Calculated properties

Formula  Space group  System  lab value  Functional  Remark  Energy of formation [eV per atom]
Ba3CaTe2Se2  Ima2  -  -  AM05  doubtful: it includes the strain energy of another functional's geometry  -1.97
Heusler TiCo2Al  Fm-3m  -  formation enthalpy -220 kJ/mol (powder, 298 K, high-temperature direct synthesis calorimetry)  TM  -  -0.64
HfBi$_2$  Pnma  -  -  PET-OMat-S (machine-learned potential)  -  -0.05
W2Te  C2/m  -  -  r2SCAN meta-GGA  -  0.32
ZrPt$_2$In  Pm-3m  -  -  DFT (PBEsol)  -  -0.78
SrY$_2$S$_3$  P-3m1  starting from P-3m1 structure 1  -  PET-OMat-S (machine-learned potential)  -  -2.05
AlSi$_4$Mo$_5$  P4/mmm  -  -  DFT-LDA  doubtful: it includes the strain energy of another functional's geometry  -0.12
Zr$_4$CN  Cmmm  -  -  LAK  doubtful: it includes the strain energy of another functional's geometry  -0.99
Mo$_2$WNi$_3$AlGe$_2$  Pm  -  -  SevenNet-0 (machine-learned potential)  doubtful: it relaxed to a cell whose proportions differ from the given one's by over 8%  -0.19
InGa5AsSb5  P3m1  -  -  r2SCAN meta-GGA  -  -0.26
RuNi7Ge4  P-3m1  -  -  optB88-vdW  doubtful: it includes the strain energy of another functional's geometry  -0.20
C10H10F6IN2P  C2/m  -  -  r²SCAN+D4  -  -0.74
WMoS$_4$  Cm  -  -  r²SCAN+D3(BJ)  -  -1.02
ZnTeSe$_4$  P2/c  -  -  AM05  -  -0.03
LaScPtCoZn$_4$  Amm2  -  -  r²SCAN+rVV10  -  -0.40
Pb$_2$Zn$_6$Se$_4$Te$_3$S  Fmm2  -  -  WC  doubtful: it includes the strain energy of another functional's geometry  -0.38
Mo$_5$Ag$_3$  Cmm2  -  -  HSE06 hybrid DFT  doubtful: it includes the strain energy of another functional's geometry  0.34
Au$_4$Ag$_3$CdIn  P-1  P-1 ordering, 100% unlike pairs  -  PET-OMat-S (machine-learned potential)  -  -0.13
cubic boron arsenide  -  -  -  r2SCAN meta-GGA  -  -0.11
TiPdSi  Pnma  -  -  mBEEF  -  -0.90
ZnBi$_2$O$_4$  C2/m  -  -  r2SCAN meta-GGA  -  -1.21
Sr$_3$Ca$_3$Zn$_2$  P2/m  -  -  BEEF-vdW  doubtful: it includes the strain energy of another functional's geometry  -0.11
CoPd$_5$Si$_3$  I-4m2  -  -  BEEF-vdW  -  -0.49
Sr$_3$TiSiO$_7$  I4mm  -  -  r2SCAN meta-GGA  -  -3.21
YGa$_{12}$  Fm-3m  -  -  SCAN  doubtful: it includes the strain energy of another functional's geometry  0.01
SnPTe$_3$  R-3  -  -  PBEsol+D3  doubtful: it includes the strain energy of another functional's geometry  0.10
Au2Al3  P-3m1  -  -  HSE06 hybrid DFT  -  -0.34
PbHg$_2$SSe$_2$  P3m1  -  -  MS-PBEl  -  -0.13
Be$_2$PbS$_3$  P-3m1  -  -  r2SCAN meta-GGA  -  -0.48
ZrTaGa$_4$  P6/mmm  -  -  rev-vdW-DF2  doubtful: it includes the strain energy of another functional's geometry  -0.15
KHgBr$_3$  Pm-3m  -  KHgBr3 (phase not stated): formation enthalpy -550.2 kJ/mol, or -1.1405 eV/atom  optB88-vdW  -  -1.35
BaSrRhSn  R3m  -  -  r2SCAN meta-GGA  -  -0.51